Simulation summary

According to PET-OMat-S (machine-learned potential), ordered Mg0.625Zn0.375S0.875Se0.125 (P3m1) (remark: without LO-TO splitting) has a top zone-centre optical mode of 393 cm⁻¹.
At the DFT (PBEsol) level, Al2 Ba2 Hg1 O6 (R-3m) shows a mean atomic volume of 16.5 Å3/atom.
According to DFT (PBE), Mn3 Ni3 Sn2 (Pm) (+2.4% strain along [100], no Poisson relaxation) has an electronic density of states near the Fermi level (within about 0.2 eV) of 0.735 states/eV per atom, a spin polarisation of the electronic states near the Fermi level of -3.62 %, a maximum local spin moment of 3.380 μB, a strain energy of 4.043 meV/atom and an axial stress under uniaxial loading (tensile positive) of 3.744 GPa.
At the PBE+D3(BJ) level, WSeTe (Pm) shows an electronic density of states near the Fermi level (within about 0.4 eV) of 0.282 states/eV per atom.
At the DFT (PBEsol) level, TiNbRu2 (Fm-3m) shows a volumetric mass density of 9.619 g/cm3, a mean NN distance of 2.679 Å, a unit-cell parameter a of 6.187 Å and an average Nb-site bond length (8 nearest neighbors) of 2.679 Å.
According to DFT (PBE), YMn2Al2 (Imma) has a unit-cell parameter a of 4.136 Å, a lattice parameter b of 6.275 Å and a length of lattice vector c of 12.81 Å.
According to DFT (PBEsol), Ni3Cu3Sn2 (Amm2) (-4.5% biaxial strain in the (001) plane) has an electronic density of states near the Fermi level (within about 0.2 eV) of 0.552 states/eV per atom.
At the DFT (PBE) level, Ge7 Pb1 (P3m1) (P = 3 GPa) shows a calculated band gap of 0.00 eV.
At the PBE0 level, ordered Ge0.25Si0.75 (Cm) (-1% strain applied along the [001] axis) shows a calculated band gap of 1.59 eV.
At the DFT (PBEsol) level, fluorite-type ScH2 shows a mean atomic volume of 8.8 Å3/atom. Experiment gives it a volume of 9.12 Å³/atom (diffraction).
At the optB88-vdW level, ordered CdS0.25Se0.75 (Pmm2) shows a mean atomic volume of 24.0 Å3/atom.
At the DFT (PBEsol) level, ordered Hf0.5Ti0.5WSi2 (Pm) ((001)-plane biaxial strain: +1%, cell clamped out of plane) shows a mean NN distance of 2.555 Å, a shortest center-to-vertex distance in the Ti coordination polyhedron of 2.620 Å and a first-shell Ti bond distance (max.) of 2.724 Å.